{"formula": "Ca6 Li2 N3 Na1 Se3", "sg": "C2/m, No. 12", "xc": "DFT-HSE06", "calculated bandgap [eV]": 1.80}
{"formula": "O4 W1 Y1", "sg": "Cmmm, No. 65", "case": "(010) facet, slab thickness = 10.3 Å", "xc": "DFT-HSE06", "calculated bandgap [eV]": 0.00}
{"formula": "PtAg3HgCu3", "sg": "Pmmm", "xc": "DFT-r2SCAN", "atomic volume [Å^3/atom]": 15.3}
{"formula": "SnSi7", "sg": "P21/m", "case": "neutral Cu interstitial, 32-atom cell", "xc": "DFT-PBEsol", "DOS near E_F (about ±0.4 eV) [states/eV per atom]": 0.163}
{"formula": "Au6 Sr2 Zn3", "sg": "R-3c, No. 167", "case": "neutral O interstitial, 44-site supercell", "xc": "DFT-HSE06", "DOS near E_F (about ±0.4 eV) [states/eV per atom]": 0.293}
{"formula": "As3 In5 Sb2", "sg": "C2/m, No. 12", "case": "(100) facet, slab thickness = 9.3 Å", "xc": "HISS+SOC", "remark": "doubtful: it includes the strain energy of another functional's geometry", "surface energy γ [J/m^2]": 0.45}
{"formula": "Ag1 Ga1 Se1 Te1", "sg": "I2₁2₁2₁, No. 24", "case": "Cu-for-Ag substitution, with 25% copper", "xc": "DFT-HSE06", "calculated widest gap in the density of states around E_F [eV]": 1.253, "calculated gap between the highest occupied and lowest unoccupied levels [eV]": 1.253}
{"formula": "Cu1 O3 Si1", "sg": "P2₁/m, No. 11", "xc": "B1WC", "remark": "not the ground state; doubtful", "calculated widest gap in the density of states around E_F [eV]": 2.934, "experimental value": "Cu1 O3 Si1 (dehydrated dioptase, R-3): band gap = 3.52 eV (powder, 300 K, UV-VIS reflectance)"}